Simulation summary

Task: estimate the PBE result for Mn3CuZn4 (space group Im-3m) (under biaxial strain of -3% in the (111) plane).
Answer: lattice constant a 5.909 Å, density 7.893 g/cm³, mean distance to the nearest neighbour 2.535 Å, shortest distance from Zn to its first shell of neighbours 2.535 Å and longest distance from Zn to its first shell of neighbours 2.627 Å

Q: What does PBEsol give for a sheet of HfNbSeSTe2 (uniaxial strain εyy = +4.8%, y in-plane and ⊥ shortest lattice vector) (remark: doubtful)?
A: The density of states within about 0.2 eV of the Fermi level is 0.619 states/eV per atom.

Task: estimate the MACE-MPA-0 (machine-learned potential) result for tetragonal strontium zirconium trioxide (space group I4/mcm) (uniaxial [001] strain of +0.8%).
Answer: volume 14.5 Å³/atom
In experiments on unstrained SrZrO3 (Pnma), the volume is 13.79 Å³/atom (diffraction).

Task: estimate the PBE result for Rh3Pd2Ni2 (space group R3m).
Answer: density of states within about 0.2 eV of the Fermi level 1.665 states/eV per atom, spin polarisation near the Fermi level -33.30 % and largest spin moment on one atom 0.820 μB

Q: What does LAK give for B20 PtAl (space group P213) (at 8 GPa)?
A: The volume is 14.2 Å³/atom.

Task: estimate the HSE06 result for a sheet of ordered Sn0.5Ge0.5Te2 (remark: doubtful: this k-mesh is coarse for a metal).
Answer: work function 5.21 eV

Task: estimate the PBE result for Sn4SSeTe2 (space group C2/m).
Answer: volume 29.9 Å³/atom

Task: estimate the PBE result for HfZrTiN3 (space group P3m1) (under biaxial strain of +1.5% in the (0001) plane).
Answer: strain normal to the (0001) plane -1.176 %